Calculated properties

CaLi2GeO4 [I-42m], (100) face, slab thickness = 5.1 Å; MACE-MPA-0 (machine-learned potential); surface energy: 0.89 J/m²
MoWS4 [Cm], 2D sheet, layer count 1; HSE06@PBE; electron affinity: 3.62 eV
Sn2GeSiO8 [C2/m], neutral O monovacancy (V_O) (next to 1 Ge, 1 Si and 1 Sn), relative to the pure elements, supercell of 36 atoms; SevenNet-l3i5 (machine-learned potential); formation energy: 3.60 eV
PdCo [R-3m], neutral Pd monovacancy (V_Pd), 32-atom supercell; PBE; mean outward shift of the defect site's first shell of neighbours: -0.061 Å; largest shift of a host atom: 0.071 Å
AlCrNbC [P63mc]; r²SCAN; density of states within about 0.4 eV of the Fermi level: 0.558 states/eV per atom
WTaS3Te [P3m1]; r2SCAN+rVV10 (remark: doubtful); density of states within about 0.4 eV of the Fermi level: 0.365 states/eV per atom
Sn2CdMgO6 [R3], neutral O self-interstitial (O_i), relative to the pure elements, supercell of 40 atoms; LAK (remark: doubtful: it includes the strain energy of another functional's geometry); formation energy: 1.54 eV
GaAgSeTe [Cc], (010) face, slab thickness = 12.9 Å; PBEsol; surface energy: 0.30 J/m²
MgZn3O4 [Amm2], neutral Zn vacancy (site 2 of 2), 32-atom cell; PBEsol; net spin moment of the cell: 1.999 μB; largest spin moment on one atom: 0.298 μB
W3NbS8 [Pmm2]; GFN1-xTB (tight binding); density of states within about 0.4 eV of the Fermi level: 0.307 states/eV per atom
TiNbSi4 [F222], (110) surface, 6.2 Å film; PBEsol; mean distance to the nearest neighbour: 2.447 Å; distance between the film's outermost nuclei: 5.568 Å; shortest distance between two atoms: 2.380 Å
RuHfSr2O6 [C2/m], La-for-Sr substitution (La_Sr), substituted fraction x = 1/8; PBE; density of states within about 0.4 eV of the Fermi level: 0.323 states/eV per atom; spin polarisation near the Fermi level: -80.44 %; net spin moment of the cell: 7 μB; largest spin moment on one atom: 0.976 μB
α-cristobalite GeO2 [P41212]; PBE0@PBE; calculated widest gap near the Fermi level: 5.684 eV; calculated gap between filled and empty levels: 5.684 eV; vs experiment: GeO2 (rutile, P42/mnm): band gap = 4.68 eV (10 K, optical absorption)
CaSb2 [P21/m], neutral Ca monovacancy (V_Ca), supercell size: 24 atoms, chemical potential limit: Sb-rich; PW91 (remark: doubtful: it includes the strain energy of another functional's geometry); formation energy: 0.63 eV
RuNiAl2 [P4/mmm]; PBE; lattice constant a: 3.002 Å; lattice constant c: 5.727 Å; density: 6.877 g/cm³; mean distance to the nearest neighbour: 2.560 Å; shortest distance between two atoms: 2.559 Å
TiNb3Mo2C3 [P3m1]; PBE+D2 (remark: doubtful: it includes the strain energy of another functional's geometry); formation energy: -0.46 eV per atom